Simulation summary

## ZrTiSn2S8, sheet, +1.5% biaxial strain in its plane
HSEsol results
ionization energy: 7.30 eV

## PbSi5C3Ge3 (space group P3m1), P = 8 GPa
LDA results
remark: doubtful
density of states within about 0.4 eV of the Fermi level: 0.270 states/eV per atom

## B1 yttrium(III) nitride
PBEsol results
volume: 14.3 Å³/atom
expt.: volume 14.65 Å³/atom (diffraction)

## Sr2TiSnO6 (space group P4/mmm)
r²SCAN results
remark: doubtful: it includes the strain energy of another functional's geometry
formation energy: -2.99 eV/atom

## CeZrNi4 (space group F-43m), +2% [111] uniaxial strain
PBEsol results
volume: 14.3 Å³/atom

## 4H-zinc monosulfide
PBEsol results
calculated smallest direct gap: 2.116 eV
expt.: band gap 3.85 eV (4H)

## yttrium sesquioxide (Y2O3) (space group R-3c), cell parameters taken from In2O3
HSE06@PBE results
calculated band gap: 6.39 eV
expt.: unstrained Y2O3 (Ia-3): band gap 5.6 eV (approximate)

## CuScHfTiO6 (space group R3)
PBE results
formation energy: -2.83 eV/atom

## zirconium(III) nitride (ZrN) (space group P6_3/mmc), biaxial ε_∥ = -4.5%, (0001) plane
PET-OMat-S (machine-learned potential) results
lowest optical phonon at the zone centre (negative if imaginary): 175.6 cm⁻¹

## KLaHf2O6 (space group P4/mmm), P = 6 GPa
WC results
calculated smallest direct gap: 3.568 eV

## In2PSb (space group R3m)
PBEsol results
density: 5.319 g/cm³
mean distance to the nearest neighbour: 2.619 Å
lattice constant a: 4.378 Å
lattice constant c: 21.57 Å
mean distance from the P site to its 4 nearest neighbours: 2.611 Å

## lead monoselenide (PbSe), two-dimensional crystal, under an in-plane biaxial strain of -1.2%
optB88-vdW results
ionization energy: 4.61 eV